First-principles data

Formula	Space group	Case	Theory	Remark	Result	measured
ordered ZrS₁.₅Se₀.₅	C2/m	-	PET-MAD-S 1.6+D3(BJ) (machine-learned potential)	-	lowest optical phonon at the zone centre (negative if imaginary) 52.88 cm⁻¹	-
PdAs2	Pnnm	-	PET-MAD-S 1.6 (machine-learned potential)	-	shear modulus (Hill average) 50.97 GPa; Young's modulus (Hill average) 132.3 GPa; Poisson's ratio (Hill average) 0.298; longitudinal speed of sound in a polycrystal 4.862 km/s; transverse speed of sound in a polycrystal 2.608 km/s; elastic Debye temperature 325.4 K	-
AlB₂As₃	Imm2	-	optB88-vdW	-	computed band gap 0.77 eV	-
Ba2ZnO2BrCl	Cm	-	HISS+SOC	doubtful	hole mass (harmonic mean over directions) 1.918 m_e	-
NiSc	Pm3̄m	-	PBEsol	-	volume 15.2 Å³ per atom	volume 15.94 Å³/atom (diffraction)
TiMoGe₄	C2/m	-	r²SCAN+SOC	-	computed band gap 0.00 eV	-
NbAl	Fd3̄m	lattice fixed to that of WAl	HSE12	-	density of states within about 0.2 eV of the Fermi level 0.382 states/eV per atom	-
Rh2PdAuNi4Ge4	I4mm	-	HSE06	-	volume 13.3 Å³ per atom	-
ordered Sc₀.₈Al₀.₂N	Immm	-	r2SCAN	-	hole mass (harmonic mean over directions) 0.380 m_e; shear modulus (Hill average) 164.2 GPa; Young's modulus (Hill average) 394.0 GPa; Poisson's ratio (Hill average) 0.200; longitudinal speed of sound in a polycrystal 10.18 km/s	-
Sr2AgGa3	P-6m2	-	MS-PBEl	-	energy of formation -0.42 eV per atom	-
TaPbP	P4/nmm	-	WC	-	volume 19.9 Å³ per atom	-
As₃PSe₆	Pm	lattice fixed to that of As₃PTe₆	PET-OMat-S+D3(BJ) (machine-learned potential)	-	lowest optical phonon at the zone centre (negative if imaginary) -60.65 cm⁻¹	-